Computed values

Ca2Mg2(CN2)N2 in P63/mmc was studied in HSE06 hybrid DFT, where its static k value equals 11.2.
Within HSE06 hybrid DFT, 6H-SiC in P63mc is found to have a static k value of 9.7. As measured, it has a static permittivity of 9.7 (6H).
anatase TiO₂ in #141 was studied in r2SCANh, where its static k value equals 42.8. Measurements on it find a static permittivity of 31 (anatase, average over directions).
ZnIn3AsSe4 in P1 was studied in r2SCAN+rVV10, where its static k value equals 10.9.
calcite-type FeBO₃ was studied in r2SCAN+U, with HSE06's ε∞, where its static k value equals 13.9.
TiV₂O₆ in #4 was studied in r2SCAN+U, with HSE06's ε∞, where its static k value equals 117.4.
Li₆Mg₃CrGe₂O₁₂ in #1 was studied in r2SCAN+U, with HSE06's ε∞, where its static k value equals 6.3.
Ca₂ZrTiSi₂O₁₀ in #2 was studied in PBE0, where its static k value equals 19.9.
LaAsS₃ in #33 was studied in r2SCANh, where its static k value equals 18.1.
Within PBE0, BaSrSiO₃(CN₂) in #161 is found to have a static k value of 8.0.
Within r2SCAN+U, with HSE06's ε∞, Na₂MgMnF₆ in #146 is found to have a static k value of 6.2.
Within r2SCAN+rVV10, RbSb₃Se₅ in #14 is found to have a static k value of 29.7.
Within r2SCANh, ilmenite CdTiO3 in R-3 is found to have a static k value of 19.9. Experiment gives CdTiO3 (R-3) a static permittivity of 27 (powder, in the basal plane, infrared reflectance).
Rb₄LiSn₈TeBr₁₉ in #1 was studied in HSEsol, where its static k value equals 32.7.
Within PBE0, SrBrF5 in P-1 is found to have a static k value of 6.4.
Sc2W3O12 in Pbcn was studied in r2SCAN meta-GGA, where its static k value equals 7.5.
Na2AgAuS2 in C2/m was studied in r2SCANh, where its static k value equals 15.4.
Within r2SCAN+U, with PBEsol+U's ε∞, FeTi2NbO8 in Amm2 is found to have a static k value of 123.3.
BaMgO₂ in #152 was studied in r2SCAN meta-GGA, where its static k value equals 12.2.
Within r2SCAN+U, with HSE06's ε∞, CdVO₃ in #2 is found to have a static k value of 18.7.
Mn₆Ti₅Ge₇O₃₀ in #2 was studied in r2SCAN+U, with HSE06's ε∞, where its static k value equals 26.2.
La₂MgO₄ in #138 was studied in r2SCAN meta-GGA, where its static k value equals 27.7.
LiMgBS₃ in #9 was studied in HSEsol, where its static k value equals 6.7.
Within r2SCAN meta-GGA, Mg₄SnW₂O₁₂ in #148 is found to have a static k value of 19.6.